Calculations on indium telluride chloride (InTeCl) in Pnnm, no. 58 with r2SCAN yield a high-frequency dielectric constant ε$_∞$ (r2SCAN) of 5.79.

With r2SCAN, we obtain for TiGa$_2$ZnN$_4$ in P3m1, no. 156 a high-frequency dielectric constant ε$_∞$ (r2SCAN) of 8.05.

With r2SCAN, we obtain for CsBrClF in Cm a high-frequency dielectric constant ε$_∞$ (r2SCAN) of 2.77.

Calculations on V$_2$BeO$_6$ in C2/c, no. 15 with r2SCAN yield a high-frequency dielectric constant ε$_∞$ (r2SCAN) of 3.73.

With r2SCAN, we obtain for NbBO$_4$ in I4$_1$/a, no. 88 a high-frequency dielectric constant ε$_∞$ (r2SCAN) of 6.08.

Calculations on GaAgSiTe$_4$ in I$\bar{4}$, no. 82 with r2SCAN yield a high-frequency dielectric constant ε$_∞$ (r2SCAN) of 8.94.

With r2SCAN, we obtain for orthorhombic BiBO a high-frequency dielectric constant ε$_∞$ (r2SCAN) of 4.12. Measurements on BiB3O6 (monoclinic, C2) find an electronic permittivity of 2.9 (single crystal, along b, 300 K, polarized IR reflectivity).

With r2SCAN, we obtain for ZnOHBr in Pna2$_1$, no. 33 a high-frequency dielectric constant ε$_∞$ (r2SCAN) of 3.10.

Calculations on Cs2AgGeCl5 in Cm with r2SCAN yield a high-frequency dielectric constant ε$_∞$ (r2SCAN) of 3.49.

With r2SCAN, we obtain for GeBrF in P2$_1$/c, no. 14 a high-frequency dielectric constant ε$_∞$ (r2SCAN) of 3.98.

Calculations on CdHg$_2$Cl$_4$ in C2/m, no. 12 with r2SCAN yield a high-frequency dielectric constant ε$_∞$ (r2SCAN) of 4.23.

With r2SCAN, we obtain for Li$_2$NaBr$_3$ in Cmc2$_1$, no. 36 a high-frequency dielectric constant ε$_∞$ (r2SCAN) of 2.51.

With r2SCAN, we obtain for BiBa$_3$N in R3m, no. 160 a high-frequency dielectric constant ε$_∞$ (r2SCAN) of 9.98.

Calculations on KPb(CO3)F in P-6m2 with r2SCAN yield a high-frequency dielectric constant ε$_∞$ (r2SCAN) of 2.97.

Calculations on Sr2GaSbO6 in R-3 with r2SCAN yield a high-frequency dielectric constant ε$_∞$ (r2SCAN) of 3.97.

Calculations on Cu$_3$CsS$_2$ in P$\bar{3}$m1, no. 164 with r2SCAN yield a high-frequency dielectric constant ε$_∞$ (r2SCAN) of 5.00.

Calculations on K$_2$NbO$_4$H in Pm, no. 6 with r2SCAN yield a high-frequency dielectric constant ε$_∞$ (r2SCAN) of 3.67.

Calculations on Cd(OH)Br in P63mc with r2SCAN yield a high-frequency dielectric constant ε$_∞$ (r2SCAN) of 3.85.

Calculations on pyrite-type ZnSe2 in Pa-3 with r2SCAN yield a high-frequency dielectric constant ε$_∞$ (r2SCAN) of 10.36.

Calculations on Cs$_2$TeS$_2$ in Cmc2$_1$, no. 36 with r2SCAN yield a high-frequency dielectric constant ε$_∞$ (r2SCAN) of 4.72.

Calculations on BST50 (BaSrTi$_2$O$_6$) in Pmm2, no. 25 with r2SCAN yield a high-frequency dielectric constant ε$_∞$ (r2SCAN) of 5.52. Experiment gives Ba0.5Sr0.5TiO3 (alloy, Pm-3m) an electronic permittivity of 5.48 (298 K, square of refractive index, film deposited at 50% OMR, refractive index squared).

With r2SCAN, we obtain for scheelite-type sodium pertechnetate a high-frequency dielectric constant ε$_∞$ (r2SCAN) of 3.05.

With r2SCAN, we obtain for NiAs-type barium monoxide in P6$_3$/mmc, no. 194 a high-frequency dielectric constant ε$_∞$ (r2SCAN) of 4.18. In experiments on BaO (rocksalt, Fm-3m), the electronic permittivity is 3.83.

Calculations on In$_2$MgSiP$_4$ in I$\bar{4}$2m, no. 121 with r2SCAN yield a high-frequency dielectric constant ε$_∞$ (r2SCAN) of 8.62.

Calculations on GaZn$_2$SbO$_6$ in R3, no. 146 with r2SCAN yield a high-frequency dielectric constant ε$_∞$ (r2SCAN) of 4.26.

Calculations on MgTl$_2$Br$_2$Cl$_2$ in I4/mmm, no. 139 with r2SCAN yield a high-frequency dielectric constant ε$_∞$ (r2SCAN) of 3.97.

With r2SCAN, we obtain for InRhK$_2$H$_6$ in Fm$\bar{3}$m, no. 225 a high-frequency dielectric constant ε$_∞$ (r2SCAN) of 13.02.

Calculations on FrHBr$_2$ in C2/m, no. 12 with r2SCAN yield a high-frequency dielectric constant ε$_∞$ (r2SCAN) of 2.87.

With r2SCAN, we obtain for HfSnS3 in Pnma a high-frequency dielectric constant ε$_∞$ (r2SCAN) of 7.96.

With r2SCAN, we obtain for O3-ScNaO$_2$ in R$\bar{3}$m, no. 166 a high-frequency dielectric constant ε$_∞$ (r2SCAN) of 3.56.

Calculations on rubidium tellurate (Rb$_2$TeO$_4$) in Fd$\bar{3}$m, no. 227 with r2SCAN yield a high-frequency dielectric constant ε$_∞$ (r2SCAN) of 2.64.

Calculations on AlInBi$_2$Se$_6$ in R3m, no. 160 with r2SCAN yield a high-frequency dielectric constant ε$_∞$ (r2SCAN) of 12.14.